First-principles data

Crystal	Symmetry	System	Theory	Remark	Result	observed
GaAl3N2Sb2	P3m1	-	GGA-PBEsol	doubtful: it relaxed to a cell whose proportions differ from the given one's by over 8%	D(E) averaged from about 0.2 eV below to about 0.2 eV above E_F 0.347 states/eV per atom	-
rhombohedral CsRb₂WO₃F₃	R3, rhombohedral	-	DFT-LDA	-	calculated energy band gap 4.54 eV	-
cubic Zr₃Ge	Pm3̄m, cubic	-	mBEEF	-	calculated energy band gap 0.00 eV	Zr3Ge (tP32 (Ti3P), P42/n): band gap = 0 eV (a metal, no gap)
orthorhombic Hf₂VSi₂Ge	Cmmm, orthorhombic	fixed Ti₂VSi₂Ge cell	DFT-LDA	-	D(E) averaged from about 0.2 eV below to about 0.2 eV above E_F 0.530 states/eV per atom	-
tetragonal Sr₂Cr₃As₂O₂	I4̄m2, tetragonal	(001) biaxial strain, ε = -1%	HSEsol	-	D(E) averaged from about 0.2 eV below to about 0.2 eV above E_F 0.259 states/eV per atom; spin polarization near the Fermi level 24.65 %; largest single-site spin moment (m_max) 3.583 μB; strain energy per atom 2.418 meV per atom; mean biaxial stress (tension positive) -1.965 GPa	unstrained Sr2Cr3As2O2 (I4/mmm): ordered moment = 2.19 μB (for Cr, 4 K, neutron powder diffraction)
Sr5S4Se	C2/m	-	r²SCAN	-	lowest zone-center optical phonon frequency (negative if imaginary) 79.47 1/cm; κ_l,avg (300 K) 6.975 W/m·K; κ_l,avg (300 K, no isotope scattering) 7.048 W/m·K	-
monoclinic Cd₃AlGa₂Sb₃Te₃	Cm, monoclinic	-	HSE	-	mixing enthalpy with respect to R3m CdAlSbTe and R3m CdGaSbTe 0.681 meV per atom; directionally averaged hole effective mass (harmonic mean) 0.136 m₀	-
SnGe2Si5	P-42m	-	HSE	-	calculated energy band gap 0.73 eV	-
rhombohedral Ga₃BP₄	R3m, rhombohedral	at 5 GPa	DFT-LDA	-	calculated energy band gap 0.70 eV	-
tetragonal SrAuZn₂Ga	I4mm, tetragonal	-	HSE	doubtful: it includes the strain energy of another functional's geometry	formation energy per atom -0.43 eV per atom	-
cubic LiHfIrGe	F4̄3m, cubic	-	DFT-LDA	-	V/N 14.5 Å³ per atom	-
cubic LiNbOsSn	F4̄3m, cubic	-	GGA-PBEsol	-	V/N 15.6 Å³ per atom	-